Calculated properties

When undoped BN (hexagonal, P63/mmc) is measured, the band gap is 6.0 eV (direct).
Q: What does r2SCAN give for a chlorine substitutional on nitrogen (ClN) in w-BN (6.25% Cl) (remark: doubtful: the cells may differ in a second way, such as a distortion that only some of them made, so their differences needn't come from the stated change)?
A: The calculated widest band gap in the vicinity of the Fermi level is 3.538 eV and the calculated highest occupied to lowest unoccupied eigenvalue gap is 3.538 eV.

Task: estimate the optB88-vdW result for neutral hydrogen in an interstitial position (H_{i}) in tetragonal ordered YPt2Ge1.5Si0.5 [P-4m2, no. 115] (30-atom cell).
Answer: electronic density of states near the Fermi level (within about 0.4 eV) 0.389 states/eV per atom

Q: What does PBEsol give for a neutral missing copper atom (VCu) in orthorhombic CuOY3 [Cmcm, no. 63] (30-atom cell)?
A: The electronic density of states near the Fermi level (within about 0.4 eV) is 0.812 states/eV per atom.

Q: What does SevenNet-0 (machine-learned potential) give for tetragonal RhTi3Zn2 [P4mm, no. 99] (remark: without LO-TO splitting)?
A: The highest phonon wavenumber at q = 0 (without LO–TO splitting) is 255 cm-1.

Measurements on bulk CoLa3 (Pnma) find a band gap of 0 eV (a metal, no gap).
Task: estimate the SOGGA result for orthorhombic CoLa3(100) [Pnma, no. 62] (10.4 Å film).
Answer: calculated band gap E_g 0.00 eV

Q: What does PBEsol+SOC give for Re substituting for Ge in cristobalite-like GeSe2 [I-42d] (1 in 10)?
A: The total spin moment m_s of the cell is 0.950 μB, the maximum local spin moment is 0.470 μB and the max. abs. orbital moment on a single atom is 0.004 μB.

Task: estimate the rVV10 result for an arsenic substitutional on phosphorus (AsP) in triclinic AuPSe4 [P-1, no. 2] (1 in 6).
Answer: ΔE_sub 0.51 eV

Q: What does r2SCAN give for a zinc substitutional on lithium (ZnLi) in monoclinic Ba2Li2S5Zr [C2/m, no. 12] (1 in 6)?
A: The calculated widest band gap in the vicinity of the Fermi level is 1.474 eV and the calculated highest occupied to lowest unoccupied eigenvalue gap is 0.000 eV.

Task: estimate the LDA result for orthorhombic CoPTe(100) [Pmn21, no. 31] (9.0 Å film) (remark: doubtful: it includes the strain energy of another functional's geometry).
Answer: specific surface energy 1.20 J/m^2

Task: estimate the PET-OMat-S+D3(BJ) (machine-learned potential) result for a neutral missing hydrogen atom (VH) (12-fold site) in hexagonal Ca4H14Mg3 [P-62m, no. 189] (63-atom cell, from the pure elements).
Answer: formation energy 1.02 eV

Q: What does LDA give for tetragonal AlCu2NiTe4 [I-42m, no. 121] (remark: doubtful: it includes the strain energy of another functional's geometry)?
A: The enthalpy of mixing ΔH_mix from the I-42m end members Cu3AlTe4 and Ni3AlTe4 is 7.411 meV per atom.

Q: What does MACE-MPA-0 (machine-learned potential) give for a gadolinium substitutional on niobium (GdNb) in L12 NbRu3 (1 in 8)?
A: The ΔE_sub is 1.31 eV.